AlGaTe2 [Cm]; r2SCAN+rVV10; theoretical smallest direct gap 1.631 eV
cubic calcium difluoride; r2SCAN; mean lattice thermal conductivity at 300 K 12.35 W/(m K); mean lattice thermal conductivity at 300 K with a single isotope of each element 12.44 W/(m K); vs experiment: thermal conductivity = 9.71 W/(m K) (fluorite)
TaPd2 [I4/mmm]; PBEsol; volume 15.5 Å³ per atom; vs experiment: TaPd2 (Immm): volume = 15.36 Å³/atom (diffraction)
Ti₄MoWC₄ [Pm], (001) in-plane biaxial strain of +0.75%; r2SCAN; lattice constant a 5.300 Å; lattice constant b 3.061 Å; lattice constant c 7.447 Å; density 7.348 g/cm³; mean distance to the nearest neighbour 2.115 Å; shortest distance from Ti to its first shell of neighbours 2.097 Å
YCN₂F [Cmcm]; LDA; electron effective mass 0.52 electron masses
Zr3NiAuCuAl3 [P-6]; PBEsol (remark: doubtful); resistivity from phonons at 300 K (in the basal plane) 184.7 μΩ cm; resistivity from phonons at 300 K (along c) 48.54 μΩ cm; electron-phonon coupling constant λ 0.343; electrons' mean free path at 300 K 3.601 nm
Lu₃NbN₄ [Cmmm]; PBEsol; elastic Debye temperature 545.3 K
InAl₂As₃ [Imm2], under 1 GPa pressure; r2SCAN; lowest optical phonon at the zone centre (negative if imaginary) 70.43 cm⁻¹; mean lattice thermal conductivity at 300 K 27.11 W/(m K); mean lattice thermal conductivity at 300 K with a single isotope of each element 27.18 W/(m K)
ordered Hf₀.₅Ti₀.₅Zn [Fm3̄m]; LDA; density of states within about 0.2 eV of the Fermi level 0.307 states/eV per atom; mean Fermi velocity 3.071 10⁵ m/s
stannite-type AZTS; LDA (remark: doubtful: the gap is so narrow that the bands may be crossed or inverted); theoretical smallest direct gap 0.099 eV
Zr6CuSn [Pm-3]; r2SCAN; formation energy -0.20 eV per atom
Ba₃P₂O₈ [R3̄m]; r2SCAN; volume 14.7 Å³ per atom; vs experiment: volume = 14.64 Å³/atom (diffraction)